compound, symmetry, measured, functional, calculated bandgap [eV]
KHTe, "R3m, No. 160", -, HSE06, 3.47
BiF3, Fm-3m, -, G0W0 with spin-orbit coupling, 5.61
Sr4Ga(CN2)N3, "P2_1/c, No. 14", -, HSE06, 2.57
LiReN2, P63/mmc, -, r2SCAN+rVV10, 0.37
InSbBr6, "C2, No. 5", -, HSE06, 2.94
CsTlI2, "P4/mmm, No. 123", -, G0W0 with spin-orbit coupling, 3.88
RhZn2, P4/mmm, -, r2SCAN, 0.00
BiCdO3, "R3, No. 146", -, HSE06, 1.58
BaMg2Al3, P6/mmm, -, PBEsol, 0.00
CuSnNbS5, P21/m, -, HSE06, 0.91
Li4BaZn, "Cmcm, No. 63", -, r2SCAN, 0.00
Ba3Sc2O5Cl2, I4/mmm, -, DD-r2SCANH with spin-orbit coupling, 6.27
rutile SnO2, -, "band gap = 3.6 eV (300 K, optical)", r2SCAN, 1.77
(NO)(PF6), "R3, No. 146", -, an optimally tuned hybrid, 7.95
MgGa2Br8, P-3, -, HSE06, 3.71
NaGaF4, "Cmc2_1, No. 36", -, r2SCAN, 6.14